A freestanding sheet of NbO2 (space group No. 194) (1-layer) was studied in PBE+D3(BJ), where its density of states N(E) averaged over approximately EF ± 0.2 eV equals 0.777 states/eV per atom.
Within PBE, the α-NaCoO2(11-20) surface (8.8 Å thick) is found to have an EA of 3.16 eV.
Within SevenNet-0 (machine-learned potential), the ordered Hf0.5Ti0.5Si(010) surface (space group No. 11) (7.4 Å thick) is found to have a γ_surf of 1.89 J/m^2.
Within revTPSS, ilmenite MgSnO3 (remark: doubtful: it includes the strain energy of another functional's geometry) is found to have an enthalpy of formation of -2.22 eV per atom.
Within r2SCAN+rVV10, Hf2CN (space group No. 123) is found to have a density of states N(E) averaged over approximately EF ± 0.4 eV of 0.210 states/eV per atom.
Vanadium on the Ti site in TiW7 (space group No. 10) (site fraction 1/4) was studied in r²SCAN, where its density of states N(E) averaged over approximately EF ± 0.4 eV equals 0.441 states/eV per atom.
Within PBE0, the point defect F_O (site 2 of 3) in KLaTi2O6 (space group No. 38) (x_F = 8.33%) (remark: doubtful) is found to have a total magnetization of the cell of 0.000 Bohr magnetons and a largest atomic spin magnetic moment of 0.000 Bohr magnetons.
Within LDA, the ordered Sn0.25Si0.75(100) surface (space group No. 10) (H-terminated 5.7 Å slab) is found to have a calculated lowest direct bandgap of 1.238 eV.
When ZnCO3 (R-3c) is measured, the refractive index is 1.7 and the size of the birefringence is 0.23 (smithsonite, at 589 nm). smithsonite (ZnCO3) (space group No. 167) was studied in PBEsol, where its average electronic part of the relative permittivity equals 3.486, its directionally averaged long-wavelength refractive index equals 1.867 and its Δn (ne − no) equals -0.255.
InGaBi2 (space group P3m1) was studied in PET-OMAD-S (machine-learned potential), where its lowest optical phonon frequency at Γ (imaginary shown as negative) equals 21.86 cm^-1.
As measured, bulk MgSe (zinc blende, F-43m) has a band gap of 4.05 eV (300 K). Within HSE06@PBE, the rock-salt MgSe(001) surface (8.2 Å thick) is found to have a calculated E_gap of 2.75 eV.
the TaV(100) surface (space group No. 65) (4.8 Å thick) was studied in PBEsol (remark: doubtful: it includes the strain energy of another functional's geometry), where its γ_surf equals 2.60 J/m^2.
Within PBE, Si8Ge7C (space group Pm) is found to have a density of states N(E) averaged over approximately EF ± 0.4 eV of 0.081 states/eV per atom and an enthalpy of mixing ΔH_mix from the Pm end members SiGe and SiC of 65.76 meV per atom.
A neutral Sc vacancy (site 1 of 3) in YSc5N6 (space group C2/m) (24-atom cell) was studied in PBEsol (remark: doubtful), where its total magnetization of the cell equals 0.005 Bohr magnetons and its largest atomic spin magnetic moment equals 0.001 Bohr magnetons.
Experiment gives bulk SiO2 (P42/mnm) an optical gap of 8.75 eV (single crystal, 290 K, optical absorption threshold). A (0001) slab of low quartz (SiO2) (12.7 Å thick) was studied in HSE06, where its calculated lowest direct bandgap equals 5.498 eV.
The (11-20) surface of R8 Ge (space group R-3) (11.1 Å film, hydrogen-capped) was studied in PET-OMAD-S (machine-learned potential), where its γ (relative to bulk and molecular H2) equals 0.453 J/m^2.
the MnZn(110) surface (space group No. 221) (17.0 Å thick) was studied in LDA (remark: not the ground state), where its net spin moment equals 1.41 μB per atom.
ordered Hg0.4Zn0.6S0.8Se0.2 (space group No. 160) was studied in PBEsol+D3, where its effective mass of electrons equals 0.08 m_e.
Experiment gives undoped Si3N4 (amorphous) a band gap of 5.0 eV (stoichiometric). Within PBE, the point defect H_i^{0} in willemite-II Si3N4 (space group No. 220) (28-site supercell) is found to have a calculated largest Eg near the Fermi energy of 4.083 eV and a calculated E_LUMO − E_HOMO of 0.000 eV.
Within PBEsol, the point defect V_Cs^{0} in perovskite CsCaF3 (35-site supercell) is found to have a total magnetization of the cell of 0.999 Bohr magnetons and a largest atomic spin magnetic moment of 0.050 Bohr magnetons.
Within r2SCAN+D3(BJ), a freestanding sheet of TlGaSeTe (space group No. 160) (1-layer) is found to have a cleavage energy of 0.31 J/m^2.
InSn3 (space group No. 139) was studied in PET-OMAD-S (machine-learned potential), where its VRH shear modulus G equals 7.80 GPa, its E_Hill equals 22.27 GPa, its C11 equals 58.65 GPa, its C12 equals 48.44 GPa, its C13 equals 49.68 GPa and its C33 equals 51.29 GPa.
Within PBE, BaSrRu2O6 (space group Amm2) is found to have a density of states N(E) averaged over approximately EF ± 0.4 eV of 0.613 states/eV per atom, a degree of spin polarisation around EF of -3.48 % and a largest atomic spin magnetic moment of 0.255 Bohr magnetons.
A freestanding sheet of Hg3AsSe4I (space group No. 186) (2-layer slab) was studied in PBE+D3(BJ) (remark: doubtful), where its EA equals 4.05 eV.